tetragonal ordered ZnSn0.5Si0.5Sb2 in I-4, start: r²SCAN / GW (G₀W₀@r2SCAN) / theoretical band gap 0.9 eV
MgCu2-type BaPd2 / GGA-PBEsol / logarithmically averaged phonon energy ħω_log 8.9 meV / product λ⟨ω²⟩ of EPC constant and mean square phonon frequency 14 meV²
trigonal La2GeI2 in P-3m1 / r2SCAN+rVV10 / DOS effective mass of electrons mde 1.22 m0 / effective electron mass mn* in the direction of lowest mass 0.31 m0 / electron effective mass in the heaviest direction 1.20 m0 / energy of the next band above the CBM at the same k-point, relative to the CBM 1.83 eV / m*_DOS,h 6.71 m0 / minimum eigenvalue of the hole effective-mass tensor 0.86 m0
monoclinic NdSBr in P2_1/c / r2SCAN+D4 / density 5.01 g cm⁻³ / energy above the convex hull of competing phases -10 meV/atom [experiment: density = 5.1 g/cm³ (monoclinic, X-ray density)]
orthorhombic Ba2ZnO3 in Cmcm / r²SCAN / volume per atom 18 Å^3/atom [experiment: Ba2ZnO3 (C2/c): volume = 17.36 Å³/atom (diffraction)]
Ba2AsCl in C2/c / r2SCAN+rVV10 / total magnetic moment per atom 0.0 μB per atom
triclinic ordered Na1.5Li0.5WO4 in P1 / r²SCAN / heat of formation -2.3 eV per atom
TlCa2SbSe4 in Cmmm / rev-vdW-DF2 / density 5.52 g cm⁻³ / energy above the convex hull of competing phases 18 meV/atom
cubic Nb6Ni16Ge7 in Fm-3m, element: Ni / r²SCAN / mean screening shift of the Ni 2p3/2 core level -0.22 eV
orthorhombic LiHCO2·H2O in Amm2, wavelength: 532 / at 532 nm, r2SCAN carried to HSE06's gap by Miller's rule / largest phase-matchable effective SHG coefficient at 532 nm 0.19 pm/V / d_eff²/n³ for phase-matched SHG at 532 nm 0.011 pm²/V² / powder d_eff (λ = 532 nm) 0.21 pm/V / largest nonlinear optical coefficient d at 532 nm with all waves polarised in the same direction 0.48 pm/V
rhombohedral Na3PO3S in R3c / r²SCAN / volume per atom 15 Å^3/atom
tetragonal aluminium arsenate in I4_1md / GGA-PBE / volume per atom 9 Å^3/atom [experiment: AlAsO4 (P3121): volume = 13.66 Å³/atom (diffraction)]
tetragonal TlIBr in I4/mmm / r2SCAN+rVV10, for the best-conducting or the mean polarisation / lowest plasmon energy for the most conductive or the average polarisation 2.52 eV
hexagonal LuIr3Si2 in P6/mmm / r²SCAN / heat of formation -0.9 eV per atom
tetragonal Pt4ZnGaSi in P4/mmm / GGA-PBEsol / volume per atom 15 Å^3/atom
tetragonal mercury(II) tungstate in I4_1/a / r2SCAN+rVV10 / total magnetic moment per atom 0.0 μB per atom
cubic lanthanum oxyfluoride in P-43m / r²SCAN / density 6.00 g cm⁻³ / energy above the convex hull of competing phases 13 meV/atom / cohesive energy Ec 6.69 eV per atom [experiment: LaOF (CaF2 type, Fm-3m): density = 6 g/cm³ (X-ray density from lattice constants, X-ray diffraction)]
rhombohedral Li2Mg2Se3 in R-3m / HSE06+D3 / theoretical band gap 3.7 eV
tetragonal Hg2Cd in I4/mmm, (310) slab / r²SCAN / γ_surf 0.4 J m⁻²
KTlWO4 in P-1 / r2SCAN+rVV10, under hydrostatic pressure / bulk modulus under hydrostatic pressure 19 GPa
rhombohedral zinc cyanamide in R3m / r²SCAN / CBM effective mass 0.56 m0
tetragonal germanium oxide in I-42d / HSE / theoretical band gap 5.8 eV [experiment: GeO2 (rutile, P42/mnm): band gap = 4.68 eV]
Heusler LiPd2Ge in Fm-3m / r²SCAN / energy width of the hyperbolic regime 0.00 eV / C*ab 22 / L* value 76 / redness (a*) 8 / b* color value (+ yellow, − blue) 20 / lowest principal plasma energy 7.22 eV
monoclinic NaTaB2O6 in Cm / HSE / theoretical band gap 5.6 eV
tetragonal ScTi2N3 in I4/mmm / phonons alone in r2SCAN, at 300 K / mean free path of conduction electrons at room temperature with the r2SCAN meta-GGA 3.5 nm
Sr5Ga5Si3H2 in R3m / r²SCAN / density 4.22 g cm⁻³ / cohesive energy Ec 3.35 eV per atom / DOS at the Fermi level 0.292 per eV per atom
tetragonal CaAl2Te4 in I422 / r²SCAN / optical dielectric constant calculated with r2SCAN 7.24
KBi(CO3)2 in R-3 / HSE06, on the structure from r2SCAN, of the electrons alone, at long wavelengths / Δn (HSE06) 0.308 / refractive index from the HSE06 hybrid functional 1.716
rhombohedral CaSiH in R-3m / r2SCAN with the coupling to phonons / electronic heat capacity coefficient γel (r2SCAN functional) 1.21 mJ/(mol K²)
CdCl2-type cadmium(II) bromide in R-3m / r2SCAN+rVV10 / heat of formation -1.0 eV per atom [experiment: formation enthalpy = -316 kJ/mol, or -1.09 eV/atom (298 K)]
rhombohedral Pb3SnSe3I2 in R3m / r2SCAN+rVV10 / total magnetic moment per atom 0.0 μB per atom
orthorhombic LiGeON in Pnma, temperature: 300 / Boltzmann equation in PET-MAD, on a structure that the potential relaxed and DFT didn't / mean LTC at room temperature (phonon Boltzmann equation, machine-learned force field) 22.00 W/mK / κph at room temperature along the most thermally conductive direction, from the BTE using a machine learning potential (MLP) 35.91 W/mK / κL along the lowest-κ direction at room temperature (MLIP, BTE) 10.91 W/mK / max/min LTC anisotropy at room temperature (MLIP-BTE) 3.29 / κL,avg (300 K, isotopically pure, BTE, MLIP) 23.06 W/mK / avg. phonon linewidth/frequency (300 K, BTE, ML potential) 1.5 %